Computed values

r2SCAN predicts that LaBiV2O8 (lanthanum bismuth vanadium oxide) (I-4m2, No. 119) has an average volume per atom of 14.8 Å³/atom.
r2SCAN+D3(BJ) gives GaOF (R3m, No. 160) (at 6 GPa) an average volume per atom of 10.4 Å³/atom.
GAM predicts that cristobalite-type AlPO4 (I-4) (+1.5% uniaxial strain along [100]) has an average volume per atom of 16.0 Å³/atom. Experimentally, unstrained AlPO4 (P3121) has a volume of 12.86 Å³/atom (diffraction).
r2SCAN+SOC predicts that HgMoO4 (mercury molybdenum oxide) (C2/c, No. 15) (biaxial ε∥ = +1.2%, (100) plane) has an average volume per atom of 14.0 Å³/atom. Measurements on unstrained HgMoO4 (C2/c) find a volume of 13.58 Å³/atom (diffraction).
PBEsol gives GdCuO2 (gadolinium copper oxide) (P6_3/mmc, No. 194) (at 1.5 GPa) an average volume per atom of 15.5 Å³/atom.
GFN1-xTB (tight binding) predicts that In5N4P (R3m, No. 160) (uniaxial [0001] strain of -1.5%) has an average volume per atom of 19.0 Å³/atom.
optB86b-vdW gives PtZrS2Se2 (Pm, No. 6) an average volume per atom of 21.7 Å³/atom.
r2SCAN gives the Sr-Ag-Bi compound SrAgBi (P6_3/mmc, No. 194) an average volume per atom of 30.2 Å³/atom. Experiment gives SrAgBi (P63/mmc) a volume of 29.10 Å³/atom (diffraction).
LAK predicts that SrGa3Si (strontium gallium silicide) (I4mm, No. 107) has an average volume per atom of 21.4 Å³/atom.
rVV10 predicts that AuAgGe2Se2S4 (Cm, No. 8) has an average volume per atom of 24.2 Å³/atom.
HSE06 gives LaNbGe (P4/nmm) an average volume per atom of 23.5 Å³/atom.
r2SCAN predicts that LiScSeTe (P3m1) has an average volume per atom of 25.6 Å³/atom.
PET-OMAD-S+D3(BJ) (machine-learned potential) predicts that ZrSn4S4Se6 (P3m1, No. 156) has an average volume per atom of 22.5 Å³/atom.
r2SCAN predicts that TiNb3C2 (titanium niobium carbide) (P3m1, No. 156) has an average volume per atom of 13.8 Å³/atom.
optB88-vdW predicts that CdI2-type SiS2 has an average volume per atom of 18.4 Å³/atom. Experiment gives SiS2 (I-42d) a volume of 21.34 Å³/atom (diffraction).
r2SCAN gives the W-Ni compound W4Ni3 (P6/mmm, No. 191) an average volume per atom of 13.4 Å³/atom.
OFR2 gives Ti7ZrC2N2 (Imm2, No. 44) an average volume per atom of 13.1 Å³/atom.
r2SCAN predicts that BaMgS2O8 (R-3) (+1.2% biaxial strain in the (10-10) plane) has an average volume per atom of 12.9 Å³/atom.
HISS predicts that the La-Ag-In compound La2AgIn3 (P3m1, No. 156) (at 4.5 GPa) has an average volume per atom of 26.0 Å³/atom.
OFR2 predicts that Ga2TeSe (P4mm) has an average volume per atom of 23.1 Å³/atom.
r2SCAN gives the V-Mo-W compound V6MoW3 (Amm2, No. 38) an average volume per atom of 14.2 Å³/atom.
PBEsol predicts that Al2CO (I-42d, No. 122) has an average volume per atom of 11.2 Å³/atom.
PBEsol predicts that HfTi2C (Cmmm) has an average volume per atom of 15.2 Å³/atom.
HSE06 predicts that the Ta-Pt-Rh-Zn compound TaPtRhZn (I-4m2, No. 119) has an average volume per atom of 14.8 Å³/atom.